MACE-MPA-0 (machine-learned potential) predicts that BaMg2Cu [R3m] has an atomic volume of 30 Å^3/atom.
OFR2 predicts that Si<sub>3</sub>Ge<sub>2</sub>Sn [I-4m2] (-2.4% uniaxial strain along [001]) has an atomic volume of 23 Å^3/atom.
LDA predicts that Nb<sub>3</sub>TiCN<sub>3</sub> [Pm-3m] (remark: doubtful: the pseudopotential, basis or grid may have caused an error) has an atomic volume of 10 Å^3/atom.
PBEsol gives SnMn<sub>4</sub>Y<sub>2</sub>Si<sub>3</sub> [Amm2] an atomic volume of 16 Å^3/atom.
LDA predicts that Au<sub>3</sub>Cd<sub>2</sub>Si [R-3m] has an atomic volume of 18 Å^3/atom.
HSE06 gives Bi<sub>2</sub>ZnMgLi<sub>2</sub> [P-4m2] an atomic volume of 25 Å^3/atom.
r²SCAN predicts that Zr<sub>2</sub>N<sub>2</sub>O [I4/mmm] has an atomic volume of 18 Å^3/atom.
BEEF-vdW gives CuZr<sub>2</sub>Hf [P4/mmm] an atomic volume of 20 Å^3/atom.
r²SCAN gives PtNaPO<sub>4</sub> [I4/mcm] an atomic volume of 15 Å^3/atom.
LDA predicts that PdScAs [F-43m] has an atomic volume of 18 Å^3/atom.
When PbSe (Fm-3m) is measured, the volume is 28.45 Å³/atom (120 K, diffraction). LDA gives B1 PbSe an atomic volume of 27 Å^3/atom.
LDA gives SnCd<sub>4</sub>S<sub>5</sub> [I4/mmm] an atomic volume of 20 Å^3/atom.
rVV10 predicts that Al<sub>2</sub>Te<sub>2</sub>ClBr [Cm] has an atomic volume of 32 Å^3/atom.
vdW-DF-cx predicts that TcBa<sub>2</sub>H<sub>7</sub> [Cm] has an atomic volume of 14 Å^3/atom.
r²SCAN predicts that TiTaCo2Si2 [Amm2] (-2.4% biaxial strain in the (010) plane) has an atomic volume of 13 Å^3/atom.
r2SCAN+SOC gives Zr<sub>2</sub>Mg<sub>3</sub> [R-3m] an atomic volume of 23 Å^3/atom.
HSE06 gives ZnAg<sub>2</sub>SiS<sub>4</sub> [I-4] an atomic volume of 21 Å^3/atom.
r²SCAN predicts that AuCuZnAl [F-43m] has an atomic volume of 14 Å^3/atom.
r²SCAN predicts that MgSrS<sub>2</sub> [P4/mmm] has an atomic volume of 23 Å^3/atom.
r²SCAN gives CsI2 [C2/m] an atomic volume of 56 Å^3/atom.
r²SCAN gives MgAl5 [P-6m2] an atomic volume of 17 Å^3/atom.
r2SCAN+rVV10 predicts that full-Heusler AlCo<sub>2</sub>Mn has an atomic volume of 11 Å^3/atom.
PET-OMat-S (machine-learned potential) gives InPt<sub>4</sub>Ba [F-43m] an atomic volume of 20 Å^3/atom.
SOGGA11 predicts that IrPd<sub>2</sub>Mo [Cmcm] has an atomic volume of 15 Å^3/atom.
LDA predicts that BeCdHgTe3 [P3m1] has an atomic volume of 29 Å^3/atom.
LDA gives SnPd<sub>2</sub>Ag [P4/mmm] an atomic volume of 16 Å^3/atom.
In experiments on SnRh2Mn (Fm-3m), the volume is 15.27 Å³/atom (diffraction). MS0 predicts that SnRh<sub>2</sub>Mn [I4/mmm] has an atomic volume of 15 Å^3/atom.
r²SCAN predicts that Au<sub>4</sub>RhRu<sub>3</sub> [C222] has an atomic volume of 15 Å^3/atom.
r²SCAN predicts that ZnMgO<sub>2</sub> [R3m] (-4.5% uniaxial strain along [11-20]) has an atomic volume of 12 Å^3/atom.
PET-OMat-S (machine-learned potential) predicts that Zr<sub>2</sub>TaGe<sub>6</sub> [C222] has an atomic volume of 18 Å^3/atom.
In experiments on ScPo (P63/mmc), the volume is 26.50 Å³/atom (diffraction). r²SCAN predicts that ScPo [P63/mmc] has an atomic volume of 28 Å^3/atom.
PBEsol predicts that AuBa<sub>2</sub>As [R-3m] has an atomic volume of 36 Å^3/atom.